Computed values

Compound; Symmetry; Case; Method; Result; experiment
TlScS2; R-3m; -; r²SCAN; calculated Eg 1.09 eV; TlScS2 (P63/mmc): band gap = 1.51 eV (optical)
CsVOF₄; No. 75; -; r²SCAN+rVV10; "calculated density 3.71 g/cm^3; energy relative to competing phases 24 meV per atom; cohesive energy 4.82 eV/atom"; -
YMg₃Al₅Si₃N₁₂; No. 1; -; r²SCAN; "piezoelectric d coefficient for hydrostatic loading 1.3 pC/N; maximum shear-mode piezoelectric charge coefficient 9.3 pC/N; k²_max (thickness-shear mode) 9.6 %"; -
BaGaGeH; P3m1; -; r²SCAN+rVV10; average volume per atom 20.9 Å³/atom; -
NbMnGe; No. 62; -; r²SCAN, from the Fermi surface; average plasma frequency 2.59 eV; -
BaSm₂PdO₅; No. 127; temperature: 300; Boltzmann equation in r²SCAN; "r2SCAN BTE lattice thermal conductivity at 300 K, averaged over x, y and z 3.23 W m-1 K-1; lowest directional κL at 300 K (r2SCAN) 3.02 W m-1 K-1; ratio of the largest to the smallest principal lattice thermal conductivity at 300 K calculated with r2SCAN 1.2; mean fractional phonon linewidth ⟨Γ/ω⟩ at T = 300 K from r²SCAN 2.7 %; fraction of the phonon thermal conductivity carried by interband tunneling at 300 K (r2SCAN BTE) 13 %"; -
InSeI; No. 62; -; r²SCAN with spin-orbit coupling; r2SCAN+SOC band gap 0.88 eV; -
BaPd₂H₃; No. 65; -; r²SCAN; enthalpy of formation -0.45 eV/atom; -
Ba₂IrPtBr; No. 187; -; LDA; enthalpy of formation -1.07 eV/atom; -
LaAgO₂; No. 166; -; HSE06; calculated direct gap Eg^dir 4.27 eV; -
Cs2RhH5; P4/mmm; -; r²SCAN; total magnetic moment per atom 0.00 μ_B/atom; -
LiBiSe₂; No. 227; -; r²SCAN, of the electrons alone, at long wavelengths; "linear birefringence 0.000; optical refractive index 3.257"; -
BiThO2(IO4); Pc; -; r²SCAN+D4; total magnetic moment per atom 0.00 μ_B/atom; -
LiTlSnTe₂; No. 129; -; PBE; average volume per atom 33.0 Å³/atom; -
Rb₃YF₆; No. 139; -; HSE06; average volume per atom 24.4 Å³/atom; -
Rh₂CoGa; No. 123; -; r²SCAN; "calculated density 10.45 g/cm^3; energy relative to competing phases -2 meV per atom; cohesive energy 5.00 eV/atom; N(EF) 0.53 per eV per atom"; -